First-principles data

Al1 Co2 Si1 (P4/mmm) by optB88-vdW => volume per atom 11 Å³ per atom
F3 Li2 Rb1 (Immm) by BLYP => volume per atom 13 Å³ per atom
Au2 Cd1 Se2 Si1 Te2 (C2) by DFT-PBEsol => volume per atom 26 Å³ per atom
Ge1 Hf1 Se4 (I4₁/a), ε_[100] = +2.4%, uniaxial by SevenNet-0 (machine-learned potential) => volume per atom 23 Å³ per atom
Br1 F4 Ge4 I3 (Cm) by r2SCAN+rVV10+SOC => volume per atom 25 Å³ per atom
wurtzite-stannite MgCu₂SiS₄, +0.5% biaxial strain parallel to (001) by DFT (LDA) => volume per atom 18 Å³ per atom [lab value: unstrained MgCu2SiS4 (Pmn21): volume 18.83 Å³/atom (293 K, diffraction)]
CoAl3 (Cmcm) by DFT-r2SCAN => volume per atom 13 Å³ per atom
Mo2 S2 Se1 Te1 (Cm) by r2SCAN+D3(BJ) => volume per atom 20 Å³ per atom
BaHfP2O8 (P-3m1), +0.75% biaxial strain in the (0001) plane by DFT-r2SCAN => volume per atom 15 Å³ per atom
Bi1 K1 O2 (C2/c) by DFT-r2SCAN => volume per atom 19 Å³ per atom [lab value: volume 18.92 Å³/atom (diffraction)]
C1 La1 Mo2 Si2 (P4/mmm), ε_[110] = +0.8%, uniaxial by DFT-PBEsol => volume per atom 16 Å³ per atom
Ni1 Si2 (Fm3̄m) by DFT (LDA) => volume per atom 13 Å³ per atom [lab value: volume 13.17 Å³/atom (diffraction)]